First-principles data

Q: What does DFT-PBE give for CrNaSe2 (C2/m, monoclinic) (2 GPa) (remark: not the ground state)?
A: The unit-cell parameter a is 6.379 Å, the b-axis length is 3.734 Å, the lattice parameter c is 7.135 Å, the ρ is 4.781 g/cc, the mean NN distance is 2.646 Å and the shortest Na nearest-neighbour distance is 2.938 Å.

Task: estimate the DFT-PBE result for Ge3Si5C5Sn3 (R3m, rhombohedral) (+3% biaxial strain parallel to (0001)).
Answer: unit-cell parameter a 3.700 Å, lattice parameter c 70.99 Å, ρ 4.584 g/cc, mean NN distance 2.119 Å, shortest C nearest-neighbour distance 1.894 Å and maximum distance from C to its first-shell neighbors 2.252 Å

Q: What does DFT-r2SCAN give for B2 nickel monoaluminide (Pm-3m, cubic) (1.5 GPa)?
A: The unit-cell parameter a is 2.855 Å, the ρ is 6.114 g/cc, the mean NN distance is 2.472 Å, the shortest Al nearest-neighbour distance is 2.472 Å, the maximum distance from Al to its first-shell neighbors is 2.472 Å and the relative volume change is -0.828 %.
As measured, NiAl (B2, Pm-3m) at ambient pressure has a = 2.865 Å (powder, mechanically alloyed from Ni-40Al-5Nb-5C, coexisting with NbC, probably Ni-rich) and a density of 5.9 g/cm³.

Task: estimate the PBE+U result for MnCs3O3 (P2_1/c, monoclinic).
Answer: unit-cell parameter a 7.378 Å, b-axis length 12.57 Å, lattice parameter c 7.691 Å and β (conventional cell) 102.3 °

Task: estimate the DFT-r2SCAN result for NbWAs2P2 (Cm) (+3% uniaxial strain along [001]).
Answer: unit-cell parameter a 8.926 Å, b-axis length 3.282 Å, lattice parameter c 7.848 Å, ρ 8.052 g/cc, mean NN distance 2.518 Å and shortest Nb nearest-neighbour distance 2.598 Å

Task: estimate the DFT-PBEsol result for MnCo4Ni3 (P-4m2).
Answer: unit-cell parameter a 3.506 Å, lattice parameter c 6.911 Å, ρ 9.121 g/cc and mean NN distance 2.434 Å

Task: estimate the PBE+D3(BJ) result for W2MoReS8 (P3m1) (-0.8% biaxial strain in the (11-20) plane).
Answer: unit-cell parameter a 3.131 Å, lattice parameter c 23.86 Å, ρ 7.395 g/cc, mean NN distance 2.396 Å, shortest Re nearest-neighbour distance 2.390 Å and maximum distance from Re to its first-shell neighbors 2.399 Å

Task: estimate the DFT-PBE result for Li3AsO4 (Pmn21) (+1.5% biaxial strain in the (001) plane).
Answer: unit-cell parameter a 6.431 Å, b-axis length 5.528 Å, lattice parameter c 4.985 Å, ρ 2.994 g/cc, mean NN distance 1.823 Å and shortest Li nearest-neighbour distance 1.969 Å
Experimentally, Li3AsO4 (Pmn21) has a = 6.276 Å (powder X-ray diffraction, on the paper's own axes). Experimentally, unstrained Li3AsO4 (orthorhombic, Pmn21) has a density of 3.07 g/cm³ (288 K).